{"compound": "ordered CuS₀.₂₅Se₀.₂₅Te₀.₅", "space_group": "#156", "system": "+1% (101̄0) biaxial strain", "method": "DFT (r2SCAN)", "lattice constant c [Å]": 13.58, "density [g/cm³]": 5.963, "mean distance to the nearest neighbour [Å]": 2.368, "shortest distance from Se to its first shell of neighbours [Å]": 2.316, "longest distance from Se to its first shell of neighbours [Å]": 2.392, "strain normal to the (10-10) plane [%]": -1.488}
{"compound": "BaRh₂As", "space_group": "#166", "system": "at the lattice parameters of BaRh₂Sb", "method": "DFT-PBEsol", "remark": "without LO-TO splitting", "highest zone-center phonon frequency [cm-1]": 157}
{"compound": "BiSb3O8", "space_group": "C2", "system": "+1% biaxial strain in the (001) plane", "method": "DFT-PBEsol", "lowest optical phonon at the zone centre (negative if imaginary) [cm⁻¹]": 55.41, "mean electronic relative permittivity": 5.587, "long-wavelength refractive index (mean over directions)": 2.364}
{"compound": "Ta₂Ni₄AlGe₅", "space_group": "#139", "method": "DFT (r2SCAN)", "remark": "doubtful: the cell and its end members may not have kept one structure", "energy of mixing from TaNi2Al3 and TaNi2Ge3 in the P4/mmm structure [meV/atom]": -15.89}
{"compound": "GeSb₂Te₄", "space_group": "#160", "system": "-1% (0001) biaxial strain", "experimental value": "GeSb2Te4 (alloy, R-3m): highest zone-centre phonon 172.5 cm⁻¹ (film, Raman scattering at 633 nm)", "method": "rVV10", "remark": "without LO-TO splitting", "highest zone-center phonon frequency [cm-1]": 176}
{"compound": "L10 MnPd", "space_group": "P4/mmm", "system": "+3% uniaxial strain along [001]", "method": "DFT-PBEsol", "net magnetic moment [μB/atom]": 0.00}
{"compound": "Rb2AgAuTe2", "space_group": "P-6m2", "method": "PET-MAD-S 1.6+D3(BJ) (machine-learned potential)", "formation energy [eV/atom]": -0.76}
{"compound": "In₂AlGaN₃Sb", "space_group": "#8", "system": "at the lattice parameters of In₂AlGaN₃As", "method": "DFT (r2SCAN)", "density of states within about 0.2 eV of the Fermi level [states/eV per atom]": 0.171}
{"compound": "MgTi₂Cu₃", "space_group": "#123", "system": "at the lattice parameters of MgTi₂Pd₃", "method": "EAM (force field)", "remark": "doubtful: it relaxed to a cell whose proportions differ from the given one's by over 8%", "lowest optical phonon at the zone centre (negative if imaginary) [cm⁻¹]": 62.59}
{"compound": "ordered CoSn₀.₂₅Si₁.₇₅", "space_group": "#215", "method": "DFT-PBEsol", "volume [Å³/atom]": 13.3}
{"compound": "Cr₂IrAu₅", "space_group": "#139", "method": "hybrid DFT (HSE06)", "volume [Å³/atom]": 16.4}
{"compound": "ordered PtSe₁.₅S₀.₅", "space_group": "#10", "method": "optB88-vdW", "remark": "doubtful: it includes the strain energy of another functional's geometry", "energy of mixing from PtS2 and PtSe2 in the R-3m structure [meV/atom]": 4.531}
{"compound": "Sc₂InN₃", "space_group": "#71", "method": "DFT-PBEsol", "formation energy [eV/atom]": -1.30}
{"compound": "SrHgSi", "space_group": "#194", "system": "+2.4% uniaxial strain parallel to [0001]", "method": "DFT-PBEsol", "energy relative to the unstrained cell [meV/atom]": 2.021}
{"compound": "K2ScRuO6", "space_group": "Fm-3m", "system": "on the lattice of K2LaRuO6", "method": "DFT-PBEsol", "calculated band gap [eV]": 0.00}
{"compound": "SrBa₂Br₅Cl", "space_group": "#8", "method": "DFT-PBEsol", "bulk modulus [GPa]": 30}
{"compound": "Ta₃Rh", "space_group": "#225", "experimental value": "Ta3Rh (A15, Pm-3n): band gap 0 eV (a metal, no gap)", "method": "HSEsol", "calculated band gap [eV]": 0.00}
{"compound": "KMgCuSe₂", "space_group": "#13", "system": "at 4 GPa", "method": "DFT-PBEsol", "remark": "doubtful: two programs disagree under PBEsol", "lowest optical phonon at the zone centre (negative if imaginary) [cm⁻¹]": -53.37}
{"compound": "BiGaO₃", "space_group": "#8", "system": "+2% (001) biaxial strain", "method": "hybrid DFT (HSE06)", "lattice constant a [Å]": 5.369, "lattice constant b [Å]": 5.336, "lattice constant c [Å]": 4.715, "density [g/cm³]": 8.049, "mean distance to the nearest neighbour [Å]": 1.949, "shortest distance from Ga to its first shell of neighbours [Å]": 1.825}
{"compound": "La₃O₄Br", "space_group": "#123", "method": "DFT-PBEsol", "remark": "without LO-TO splitting", "highest zone-center phonon frequency [cm-1]": 517}
{"compound": "AgAlSe₂", "space_group": "#84", "method": "DFT (r2SCAN)", "remark": "doubtful: two programs disagree under PBEsol", "mean lattice thermal conductivity at 300 K [W/(m K)]": 2.342, "lattice thermal conductivity across the c axis at 300 K [W/(m K)]": 1.186, "lattice thermal conductivity along the c axis at 300 K [W/(m K)]": 4.652, "mean lattice thermal conductivity at 300 K with a single isotope of each element [W/(m K)]": 2.387}
{"compound": "ordered CaS₀.₅Se₀.₅", "space_group": "#166", "method": "DFT-PBEsol", "remark": "without LO-TO splitting", "highest zone-center phonon frequency [cm-1]": 265}
{"compound": "CaAl₂GaSi", "space_group": "#107", "method": "DFT (r2SCAN)", "density of states within about 0.2 eV of the Fermi level [states/eV per atom]": 0.414}
{"compound": "cubic CaTiO₃", "experimental value": "CaTiO3 (Pnma): volume 11.18 Å³/atom (298 K, diffraction)", "method": "PET-MAD-S 1.6 (machine-learned potential)", "volume [Å³/atom]": 11.4}
{"compound": "Cs₂KAlCl₆", "space_group": "#225", "method": "DFT-PBEsol", "static dielectric constant": 8.5}
{"compound": "FeC2", "space_group": "Immm", "method": "hybrid DFT (HSE06)", "calculated band gap [eV]": 0.00}
{"compound": "ordered PbHf₀.₅Zr₀.₅O₃", "space_group": "#1", "system": "at 6 GPa", "method": "DFT-PBEsol", "lattice constant a [Å]": 4.104, "lattice constant b [Å]": 5.725, "lattice constant c [Å]": 5.767, "density [g/cm³]": 9.559, "shortest distance from Zr to its first shell of neighbours [Å]": 2.005, "longest distance from Zr to its first shell of neighbours [Å]": 2.158}
{"compound": "TaCuNi", "space_group": "#194", "method": "HISS", "density of states within about 0.2 eV of the Fermi level [states/eV per atom]": 0.498}
{"compound": "CdNiC₂O₆", "space_group": "#148", "system": "+2% (0001) biaxial strain, out-of-plane dimension fixed", "method": "hybrid DFT (HSE06)", "mean distance to the nearest neighbour [Å]": 1.474, "shortest distance from C to its first shell of neighbours [Å]": 1.284, "longest distance from C to its first shell of neighbours [Å]": 1.284}
{"compound": "Ba2Lu2O5", "space_group": "P4/mmm", "method": "DFT-PBEsol", "elastic constant C13 [GPa]": 62.95, "elastic constant C33 [GPa]": 131.6, "elastic constant C44 [GPa]": 40.05, "Poisson's ratio (Hill average)": 0.387}
{"compound": "TaRuNiAl", "space_group": "#99", "method": "DFT-PBEsol", "lowest optical phonon at the zone centre (negative if imaginary) [cm⁻¹]": 134.0}
{"compound": "Pb₃Sn₂SeTe₄", "space_group": "#107", "method": "DFT-PBEsol", "remark": "without LO-TO splitting", "highest zone-center phonon frequency [cm-1]": 121}